Calculated properties

compound & space group & case & measured & theory & remark & result \\
\hline
CoSnF6 & R-3 & - & a = 5.21 Å (powder, uncertain last digit) & DFT (PBEsol) & doubtful & a-axis lattice constant 5.231 Å \\
Cu4Zr2Se3S3 & Cm, No. 8 & ε_biax = -4.5% in the (001) plane & - & DFT (r2SCAN) & - & a-axis lattice constant 18.20 Å; unit-cell parameter b 3.640 Å; length of lattice vector c 6.943 Å; mass density 5.582 g/cm^3; avg. NN distance rNN 2.319 Å; d_min(S–first shell) 2.243 Å \\
MgWS4 & P2/c, No. 13 & ε_biax = -4.5% in the (100) plane & - & DFT (r2SCAN) & - & a-axis lattice constant 6.006 Å; unit-cell parameter b 6.848 Å; length of lattice vector c 5.739 Å; mass density 4.734 g/cm^3; avg. NN distance rNN 2.307 Å; d_min(W–first shell) 2.219 Å \\
Cu3Au-type PdCu3 & - & - & a = 3.7 Å (L1_2 (AuCu3 type), composition approximate) & DFT (r2SCAN) & - & a-axis lattice constant 3.672 Å; mass density 9.963 g/cm^3; avg. NN distance rNN 2.596 Å; d_min(Cu–first shell) 2.596 Å; d_max from Cu to its first coordination shell 2.596 Å \\
In3GaAsPSb2 & Cm, No. 8 & ε_biax = -1.5% in the (001) plane & - & DFT (r2SCAN) & - & a-axis lattice constant 14.23 Å; unit-cell parameter b 4.299 Å; length of lattice vector c 7.663 Å; mass density 5.481 g/cm^3; avg. NN distance rNN 2.550 Å; d_min(In–first shell) 2.607 Å \\
Cu3Au-type Pd3Sn & - & - & a = 3.978 Å (296 K, powder XRD) & DFT (r2SCAN) & - & a-axis lattice constant 4.002 Å; mass density 11.35 g/cm^3; avg. NN distance rNN 2.829 Å; average distance from Pd to its 12 nearest neighbors 2.829 Å \\
Ca2MgS3 & Immm, No. 71 & - & - & DFT (r2SCAN) & - & a-axis lattice constant 3.899 Å; unit-cell parameter b 5.594 Å; length of lattice vector c 11.72 Å; mass density 2.606 g/cm^3; avg. NN distance rNN 2.715 Å; average distance from S to its 6 nearest neighbors 2.774 Å \\
Ni2In-type MnCoGe & - & - & a = 4.087, c = 5.316 Å (hexagonal Ni2In-type, X-ray diffraction) & DFT (r2SCAN) & - & a-axis lattice constant 4.068 Å; length of lattice vector c 5.324 Å; mass density 8.115 g/cm^3; avg. NN distance rNN 2.453 Å; d_min(Ge–first shell) 2.349 Å; d_max from Ge to its first coordination shell 2.700 Å \\
Sr2BaAl & P4mm, No. 99 & - & - & DFT (r2SCAN) & - & a-axis lattice constant 4.158 Å; length of lattice vector c 10.55 Å; mass density 3.090 g/cm^3; avg. NN distance rNN 3.646 Å \\
CdInSbTe & R3m, No. 160 & - & - & DFT (r2SCAN) & - & a-axis lattice constant 4.632 Å; length of lattice vector c 22.80 Å; mass density 5.605 g/cm^3; avg. NN distance rNN 2.823 Å \\
NbW2CN2 & Amm2, No. 38 & - & - & DFT (r2SCAN) & - & a-axis lattice constant 2.855 Å; unit-cell parameter b 2.918 Å; length of lattice vector c 15.14 Å; mass density 13.18 g/cm^3; avg. NN distance rNN 2.182 Å \\
B1 InP & - & [111] axis strained uniaxially by -1.5% & unstrained InP (F-43m): density = 4.81 g/cm³ & DFT (r2SCAN) & - & a-axis lattice constant 5.485 Å; mass density 5.870 g/cm^3; avg. NN distance rNN 2.743 Å; d_min(In–first shell) 2.743 Å; d_max from In to its first coordination shell 2.743 Å; average Poisson strain 0.458 % \\
A15 Nb3Te & - & - & a = 5.261 Å & DFT (r2SCAN) & - & a-axis lattice constant 5.270 Å; mass density 9.218 g/cm^3; avg. NN distance rNN 2.713 Å \\
Ga2NSb & Pmc2_1, No. 26 & at p = 4 GPa & - & DFT (r2SCAN) & - & a-axis lattice constant 3.638 Å; unit-cell parameter b 6.515 Å; length of lattice vector c 6.065 Å; mass density 6.358 g/cm^3; avg. NN distance rNN 2.135 Å; d_min(N–first shell) 1.958 Å \\
LaIrSb2 & P4/nmm, No. 129 & - & - & DFT (r2SCAN) & - & a-axis lattice constant 4.346 Å; length of lattice vector c 10.61 Å; mass density 9.521 g/cm^3; avg. NN distance rNN 2.919 Å \\
LiRuF6 & P312, No. 149 & ε_biax = +1.2% in the (0001) plane & - & hybrid DFT (HSE06) & - & a-axis lattice constant 5.013 Å; length of lattice vector c 4.634 Å; mass density 3.655 g/cm^3; avg. NN distance rNN 1.888 Å; d_min(Ru–first shell) 1.856 Å; d_max from Ru to its first coordination shell 1.856 Å \\